Crystal	Symmetry	System	observed	Method	Calculated band-gap energy [eV]
lutetium tantalum oxide (LuTaO₄)	P2/c	(0 0 1) facet, film 7.9 angstroms in thickness	-	HSE06@PBE	4.96
WMoSSe3	Pmn21	sheet, 4 layers	-	HSE06@PBE	1.05
IrRhNiAl₃ intermetallic	P4mm	-	-	PBEsol	0.00
cubic CsPbCl₃	Pm3̄m	-	-	PBE+D3(BJ)	1.96
ordered Ge₀.₅Si₀.₅O₂	C2	(0 0 1) facet, film 6.3 angstroms in thickness	-	HSE06@PBE	4.75
Ge2 Hf3 O16 Si2 Sn1	Pmm2	-	-	mBJ	3.31
Mo1 Se1 Te1	P3̄m1	-	-	RPBE	0.35
3R-MoSe₂	R3m	2D slab, number of layers: 3	MoSe2 (3-layer polytype, R3m): optical gap 1.4 eV (nanostructure, 2 layers, 4 K, photoluminescence)	PBE0@PBE	2.04
ordered GeS₀.₅Se₀.₅	Pmc2₁	2D slab, 1-layer	bulk GeS0.5Se0.5 (alloy, Pnma): band gap 1.38 eV (polarised absorption and photoreflectance)	rev-vdW-DF2	1.30
As2 Se3	C2/m	2D slab, number of layers: 2	bulk As2 Se3 (amorphous): optical gap 1.75 eV (approximate)	PBE+D3(BJ)	0.72
CuPt-ordered In₀.₅Ga₀.₅As	R3m	-	In0.5Ga0.5As (alloy, F-43m): band gap 0.81 eV	r2SCAN	0.00
calcite CaCO3	R-3c	-	-	HSE06@PBE	7.22
mercury zinc telluride (Hg₂ZnTe₃)	Imm2	(0 1 0) facet, film 6.9 angstroms in thickness	-	PBEsol+D3	1.34
CuZn intermetallic	R3̄m	(101̄0) facet, film 4.5 angstroms in thickness	bulk CuZn (Pm-3m): band gap 0 eV (metallic, no gap)	WC	0.00
α-quartz SiO₂	-	(0001) facet, film 9.1 angstroms in thickness	bulk SiO2 (quartz, P3121): band gap 9.0 eV (approximate)	PBE+D3	3.79
zinc-blende SiGe	F-43m	(110) surface, 9.9 Å film, hydrogen-capped	Si0.5Ge0.5 (alloy, amorphous): optical gap 1.43 eV (film, hydrogenated a-Si,Ge:H, about 50 at.% Ge, magnetron sputtered, Tauc plot)	HSE06@PBE	1.70